Calculated properties

| Crystal | Symmetry | Case | Theory | Remark | Result | measured |
|---|---|---|---|---|---|---|
| In2GaP2Sb | P3m1 | - | PET-MAD-S 1.6+D3(BJ) (machine-learned potential) | - | single-crystal elastic constant C44 25.33 GPa; Voigt-Reuss-Hill Poisson ratio ν_VRH 0.295; Vickers hardness predicted by an empirical model 4.378 GPa; longitudinal sound speed in the polycrystalline material 4.423 km/s; shear sound speed (polycrystalline) 2.386 km/s; Θ_D (elastic) 266.8 K | - |
| BiGe2SbS5 | - | ultrathin sheet, in-plane ε_xx = ε_yy = +0.75% | r²SCAN | doubtful | E_vac − E_VBM 5.71 eV | - |
| In3GaPAs3 | Pm | +2.4% biaxial strain in the (100) plane | PBEsol | - | a-axis lattice constant 5.775 Å; cell parameter along the b axis 4.290 Å; cell parameter along the c axis 17.18 Å; calculated density 5.227 g/cc; average nearest-neighbor distance ⟨d_NN⟩ 2.535 Å; minimum distance from In to its nearest neighbors 2.553 Å | - |
| KLaSn2O6 | Pmm2 | - | r²SCAN | - | theoretical band gap 2.28 eV | - |
| Sb2AlAs3 | P3m1 | - | PBE | - | calculated density 4.276 g/cc; average nearest-neighbor distance ⟨d_NN⟩ 2.601 Å; a-axis lattice constant 3.984 Å; cell parameter along the c axis 13.99 Å; mean Sb-site bond distance (CN = 4) 3.013 Å | - |
| Pb3CdSeTe3 | Pmmm | ε_[010] = -2.4%, uniaxial | LDA | - | atomic volume 28.8 A^3/atom | - |
| Pt2GePb | Pmn21 | - | PET-OMat-S (machine-learned potential) | - | G_VRH 29.66 GPa; modulus of elasticity (Hill average) 81.41 GPa | - |
| Mg2ZnO3 | I4/mmm | ε_[100] = +0.8%, uniaxial | rigid-ion Morse (force field) | - | atomic volume 9.4 A^3/atom | - |
| Sc4Co7Ge6 | Im-3m | - | PBE | - | atomic volume 14.2 A^3/atom | - |
| BaCaHf2O6 | Pm | on the lattice of BaCaTi2O6 | r²SCAN | - | theoretical band gap 4.36 eV | - |
| Pd | Fm-3m | - | r²SCAN | - | atomic volume 15.1 A^3/atom | volume = 14.71 Å³/atom (diffraction) |
| ZrCr2MoN4 | P3m1 | - | PET-OMat-S (machine-learned potential) | not the ground state | lowest ω_opt(Γ) (< 0 if imaginary) 127.1 cm^-1 | - |
| Ta2W3C2N3 | P3m1 | (0001)-plane biaxial strain: +0.5% | PBE | - | atomic volume 10.7 A^3/atom | - |
| AlBN2 | R3m | at 10 GPa | HSE06@PBE | - | theoretical band gap 4.46 eV | - |
| KF | Fm-3m | +2.4% biaxial strain in the (001) plane | PBEsol+D3(BJ) | without LO-TO splitting | highest optical phonon frequency at Γ 227 cm^-1 | unstrained KF (Fm-3m): highest zone-centre phonon = 185.8 cm⁻¹ |
| spinel CoFe2O4 | Fd-3m | - | HSE06 | - | magnetic moment per atom 1.86 μ_B/atom | saturation moment per atom = 0.529 μB (inverse spinel, extrapolated to 0 K) |
| Zn2Si2S3Te3 | C2/m | - | rev-vdW-DF2 | - | atomic volume 21.9 A^3/atom | - |
| V8CP | P4/mmm | at 6 GPa | WC | - | N(E) within ~0.2 eV of E_F 1.251 states/eV per atom | - |
| BST50 (BaSrTi2O6) | P4/mmm | ε_[001] = +0.75%, uniaxial | PET-OMAD-S (machine-learned potential) | without LO-TO splitting | highest optical phonon frequency at Γ 678 cm^-1 | - |
| GaAl2As3 | I-4m2 | - | PBEsol | without LO-TO splitting | highest optical phonon frequency at Γ 383 cm^-1 | - |
| CaCdCl4 | - | ultrathin sheet, uniaxial strain ε_yy = +3%, y in-plane and ⊥ shortest lattice vector | revPBE+D3 | - | E_vac − E_VBM 8.11 eV | - |
| indium bismuthide (InBi) | P63/mmc | - | PBE | - | calculated density 8.406 g/cc; average nearest-neighbor distance ⟨d_NN⟩ 3.178 Å; a-axis lattice constant 4.384 Å; cell parameter along the c axis 7.687 Å; closest interatomic contact involving bismuth 3.178 Å | - |
| Sn2Ge3Si3 | P3m1 | - | PBEsol | - | single-crystal elastic constant C44 33.47 GPa; Voigt-Reuss-Hill Poisson ratio ν_VRH 0.258; Vickers hardness predicted by an empirical model 5.697 GPa; longitudinal sound speed in the polycrystalline material 5.021 km/s; shear sound speed (polycrystalline) 2.869 km/s; Θ_D (elastic) 327.1 K | - |
| PtPdAu2 | P2/m | - | MACE-MPA-0 (machine-learned potential) | - | formation energy -0.01 eV atom⁻¹ | - |
| Ca3FeN3 | P63/m | +1% biaxial strain in the (0001) plane, other dimensions held | PBEsol | - | average nearest-neighbor distance ⟨d_NN⟩ 2.053 Å; minimum distance from Ca to its nearest neighbors 2.457 Å; distance from calcium to the furthest atom in its first coordination sphere 2.608 Å | - |
| ScInN2 | R-3m | - | PBEsol | - | atomic volume 11.9 A^3/atom | - |
| Hf2TaTiO8 | Pmm2 | - | LDA | - | atomic volume 10.2 A^3/atom | - |
| Ti4PtPd3Si8 | Pm | +2.4% shear, axes [010] and [001] | LDA | - | theoretical band gap 0.00 eV | - |
| BaAl4 | I4/mmm | +0.75% uniaxial strain along [001] | BLYP | - | atomic volume 25.7 A^3/atom | - |
| AgLiTaNbO6 | R3 | - | RPBE | - | theoretical band gap 2.28 eV | - |
| Ru2CoSn | Fm-3m | - | MACE-MPA-0 (machine-learned potential) | without LO-TO splitting | highest optical phonon frequency at Γ 195 cm^-1 | - |
| Fe5Pt2Ni3 | P4/mmm | (001)-plane biaxial strain: +1% | r²SCAN | - | magnetic moment per atom 1.76 μ_B/atom | - |